Simulation summary

[r2SCAN] VNb7 [I4/mmm]: V/N = 18 Å^3/atom
[HSE06] PuFeKS3 [P21/m]: calculated direct band gap = 1.86 eV
[r²SCAN+rVV10] RbCmCl4 [P-1]: total magnetization = 0.00 μB per formula unit
[r2SCAN] Al3CuY [Pnma]: interband ε_2 averaged over 800–2500 nm = 38
[HSE06] FeSeO4 [Pmn21]: highest Fe on-site moment magnitude within atom-centered spheres = 3.47 Bohr magnetons
[r²SCAN+rVV10] Ba8As5H [I-4]: principal EFG component V_zz at the H site = -0.036 ×10²¹ V/m², hydrogen electric field gradient (EFG) asymmetry parameter = 0.00, size of the H NMR quadrupolar coupling C_Q = 0.0025 MHz, highest ν_NQR(H) = 0.0018 MHz
[r2SCAN] Au11CuLa [C2/m]: interband ε_2 averaged over 800–2500 nm = 52
[r2SCAN] Sc4Mg [I4/m]: CIELAB lightness L* = 76, CIELAB red-green coordinate a* = 2, CIELAB b* (+ yellow, − blue) = 4, C* = 4
[r2SCAN] Al12TaMg16 [I-43m]: average volume of magnesium atoms by Bader partitioning = 7.9 Å³, average volume of tantalum atoms by Bader partitioning = 24.9 Å³, average volume of aluminum atoms by Bader partitioning = 33.7 Å³
[r2SCAN] PdCoYGe2 [I-4m2]: principal EFG component V_zz at the Pd site = 0.75 ×10²¹ V/m², palladium electric field gradient (EFG) asymmetry parameter = 0.05, size of the Pd NMR quadrupolar coupling C_Q = 11.9 MHz, highest ν_NQR(Pd) = 3.58 MHz, principal EFG component V_zz at the Ge site = 5.84 ×10²¹ V/m², germanium electric field gradient (EFG) asymmetry parameter = 0.06
[r²SCAN+rVV10] C20H22CuO4 [P-1]: spontaneous magnetization = 0.028 T
[r²SCAN+U] inverse spinel nickel gallium oxide [Imma]: effective hole mass parallel to b = 0.70 m0, hole effective mass along a = 5.3 m0, hole eff. mass (c direction) = 19 m0
[r2SCAN] GaIr2BaGe [I4mm]: first-neighbor distance r(Ir–Ge) = 2.44 Å, first-neighbor distance r(Ir–Ga) = 2.47 Å, first-neighbor distance r(Ba–Ge) = 3.44 Å
[r2SCAN] Rb2(AsF6)Br [C2/m]: VB1–VB2 splitting = 0.04 eV
[r²SCAN+rVV10] hexagonal boron nitride: principal EFG component V_zz at the B site = 2.91 ×10²¹ V/m², boron electric field gradient (EFG) asymmetry parameter = 0.00, size of the B NMR quadrupolar coupling C_Q = 2.86 MHz, highest ν_NQR(B) = 1.43 MHz, principal EFG component V_zz at the N site = -0.133 ×10²¹ V/m², nitrogen electric field gradient (EFG) asymmetry parameter = 0.00; vs expt.: quadrupole coupling = 2.922 MHz (for B, for ¹¹B, at room temperature, by nuclear quadrupole resonance, on a flake about 30 nm thick)
[r²SCAN+rVV10] C6H4CuN2O10 [C2/c]: V/N = 10 Å^3/atom; vs expt.: volume = 10.21 Å³/atom (293 K, diffraction)
[r²SCAN+rVV10] UNa3Te4 [P2/c]: calculated bandgap energy = 0.7 eV
[r2SCAN] BaBr2·2H2O [C2/c]: stiffness coefficient c11 = 48.7 GPa, stiffness coefficient c12 = 23.5 GPa, stiffness coefficient c13 = 17.0 GPa, stiffness coefficient c22 = 39.0 GPa, stiffness coefficient c23 = 18.5 GPa, stiffness coefficient c33 = 47.2 GPa
[r2SCAN] IrSrB [Cmce]: spectral reflectance R(λ) at 450 nm = 45 %, spectral reflectance R(λ) at 550 nm = 45 %, spectral reflectance R(λ) at 633 nm = 44 %, spectral reflectance R(λ) at 650 nm = 45 %
[r2SCAN] Al3CuCa3Ge2 [P-62m]: modulus of rigidity (G) = 53.5 GPa, E-modulus = 126 GPa, transverse contraction ratio = 0.18, theoretical density = 3.74 g/cm^3, modulus of hydrostatic compression = 65.0 GPa, universal elastic anisotropy (A_U) = 0.18
[r2SCAN] RbBiSe2O8 [P-3]: electron DOS effective mass = 0.67 m0, N_C (300 K) = 1.4e+19 per cm³, energy difference between the first and second conduction bands = 1.17 eV, effective mass (holes) = 7.8 m0, valence-band density-of-states effective mass = 16 m0, valence-band effective DOS at 300 K = 1.5e+21 per cm³
[r²SCAN+SOC] PdBa5Se4 [I4/mmm]: spin splitting ΔE_VB = 0.00 meV, valence-band spin-splitting coefficient α = 0.00 eV Å, conduction-band spin splitting = 0.00 meV, spin-splitting parameter α of the conduction band = 0.00 eV Å
[r2SCAN] SrY5 [Cm]: formation energy from the elements = 0.1 eV per atom
[r2SCAN] MoW3 [R-3m]: CIELAB lightness L* = 80, CIELAB red-green coordinate a* = -1, CIELAB b* (+ yellow, − blue) = 3, C* = 3
[r²SCAN+SOC] GaKGe [P-6m2]: spin splitting ΔE_VB = 0.00 meV, conduction-band spin splitting = 8 meV
[r2SCAN] filled skutterudite Fe4YP12: ε_2 at 0.5 eV excluding the intraband (Drude) term = 16, ε_2 at 0.75 eV excluding the intraband (Drude) term = 5.1, ε_2 at 1 eV excluding the intraband (Drude) term = 3.8, ε_2 at 1.25 eV excluding the intraband (Drude) term = 1.5, ε_2 at 1.5 eV excluding the intraband (Drude) term = 3.0, ε_2 at 2 eV excluding the intraband (Drude) term = 15
[r²SCAN shifted to the HSE06 gap] PaTlSiO5 [C2/c]: photon energy at which the direct absorption coefficient reaches 1 μm⁻¹ = 4.22 eV, calculated absorption edge offset above E_g = 0.21 eV, photon energy at which the direct absorption coefficient reaches 10 μm⁻¹ = 5.24 eV, optical absorption coefficient for vertical transitions at a wavelength of 589 nm = 0.00 per μm, ideal solar cell efficiency for a 0.5 μm thick absorber with direct absorption only = 0.0 %
[r2SCAN] PtMg11Sr [C2/m]: calculated band gap with SOC = 0.00 eV
[r2SCAN] Fe3Se4 [C2/m]: spectral reflectance R(λ) at 450 nm = 37 %, spectral reflectance R(λ) at 550 nm = 45 %, spectral reflectance R(λ) at 633 nm = 44 %, spectral reflectance R(λ) at 650 nm = 44 %
[r²SCAN+rVV10] C12H9BrN4O [P-1]: formation energy from the elements = 0.0 eV per atom
[r2SCAN] CaBeAsH [R-3m]: hole effective mass in the ab plane = 0.35 m0, hole eff. mass (c direction) = 0.86 m0
[r²SCAN+SOC] C13H15NO3 [P-1]: spin splitting ΔE_VB = 0.00 meV, valence-band spin-splitting coefficient α = 0.00 eV Å, conduction-band spin splitting = 0.00 meV, spin-splitting parameter α of the conduction band = 0.00 eV Å